DFT results

rev-vdW-DF2 predicts that Hf₂VS₆ [R3̄] (at 2 GPa) has a spin polarization around the Fermi energy of 93.45 % and a maximum site-projected spin moment of 1.017 Bohr magnetons.

OFR2 gives C₁₂H₁₁Cl₃CoN₆ [P1̄] (at 3 GPa) a magnetic moment of 0.09 μ_B/atom.

r²SCAN predicts that SrNbNO₂ [P4/mmm] has a speed of sound (shear waves, polycrystal) of 4.680 km s⁻¹ and a θD from elastic constants of 653.3 K.

PBEsol predicts that Na₃PSe₄ [Pmn2₁] has a formation energy of -0.65 eV/atom.

r2SCAN+SOC predicts that ZrRhPdCo [Pmmm] has a magnetic moment of 0.42 μ_B/atom.

r²SCAN gives Mn₃FeGe₂F₁₂ [C2] a formation energy of -2.48 eV/atom.

optB88-vdW gives PbS₃ [P2₁/m] (at 6 GPa) a computed VBM–CBM gap of 0.00 eV.

PBEsol gives CsPtF₆ [R3̄m] (-3% uniaxial strain along [1-100]) a computed VBM–CBM gap of 0.00 eV.

PBEsol predicts that Ba₂AuCuAs₂ [P6̄m2] (at 4 GPa) has an atomic volume of 24.3 Å3/atom.

PBEsol gives CaVF₅ [Immm] (remark: not the ground state; doubtful: it relaxed to a cell whose proportions differ from the given one's by over 8%) a maximum site-projected spin moment of 1.436 Bohr magnetons.

HSE06 gives CrTl [Fd3̄m] (remark: without LO-TO splitting) a highest-frequency Γ mode without LO–TO splitting of 106 1/cm.

SevenNet-l3i5 (machine-learned potential) gives Nb₃VO₈ [Pmmm] a softest optical mode frequency at q = 0 (negative if unstable) of -89.79 1/cm.

r²SCAN gives NaOH [R3m] an atomic volume of 9.7 Å3/atom. Measurements on NaOH (P21/m) find a volume of 10.98 Å³/atom (diffraction).

AM05 gives BeCd₃Se₂Te₂ [Pmm2] a direction-averaged hole mass mh (harmonic mean) of 0.187 mₑ and a median photon energy of the optical transitions of 4.540 eV.

PET-MAD-S 1.6 (machine-learned potential) gives HfW₂Se₄Te₂ [P3m1] (remark: doubtful: it includes the strain energy of another functional's geometry) a formation energy of -0.56 eV/atom.

HSE06 gives CuPS3 [P42/mnm] (at 3 GPa) a CBM effective mass of 1.16 mₑ.